{"compound": "monoclinic cobalt indium nitride Co6InN3", "space_group": "Cm", "method": "r²SCAN", "remark": "the magnetic order is undecided", "magnetic moment per atom [μ_B/atom]": 0.03}
{"compound": "orthorhombic cesium magnesium aluminum fluoride CsMgAlF6", "space_group": "Imma", "method": "G0W0 from r2SCAN", "offset of the lowest direct bandgap above the fundamental bandgap in one-shot GW before excitonic corrections [eV]": 0.17}
{"compound": "trigonal lutetium magnesium titanium hydride LuMgTiH7", "space_group": "P3m1", "method": "r2SCAN+rVV10", "mean atomic volume [Å^3/atom]": 8.0}
{"compound": "cubic iron silicide FeSi3", "space_group": "Pm-3m", "method": "r²SCAN", "volumetric mass density [g/cm³]": 4.40, "energy relative to competing phases [meV atom⁻¹]": 152, "atomisation energy per atom [eV atom⁻¹]": 4.73, "DOS at EF [per eV per atom]": 0.22}
{"compound": "monoclinic Hf2PNS", "space_group": "P21/m", "method": "r2SCAN+rVV10", "mean atomic volume [Å^3/atom]": 17.6}
{"compound": "Cr2ZrO4", "space_group": "I41/a", "method": "r²SCAN", "K0 [GPa]": 207}
{"compound": "tetragonal vanadium manganese carbide VMn3C", "space_group": "P4/mmm", "method": "r²SCAN", "G [GPa]": 93, "Young modulus [GPa]": 223}
{"compound": "tetragonal strontium calcium silver fluoride SrCaAgF5", "space_group": "P4/mmm", "method": "r²SCAN", "magnetic moment per atom [μ_B/atom]": 0.00}
{"compound": "monoclinic magnesium aluminum zirconium nitride MgAl2ZrN4", "space_group": "Pc", "method": "r²SCAN", "K0 [GPa]": 167}
{"compound": "monoclinic praseodymium thulium osmium telluride PrTm4OsTe4", "space_group": "Cm", "method": "r2SCAN+rVV10", "volumetric mass density [g/cm³]": 8.76, "DOS at EF [per eV per atom]": 0.254}
{"compound": "triclinic (NO2)2Zr4(NO3)(PO4)2(OH)F10", "space_group": "P1", "method": "HSE06", "calculated electronic band gap [eV]": 4.18}
{"compound": "PbB4O7", "space_group": "Pmn21", "method": "r2SCANh", "mean atomic volume [Å^3/atom]": 8.5, "experimental value": "volume 8.58 Å³/atom (293 K, diffraction)"}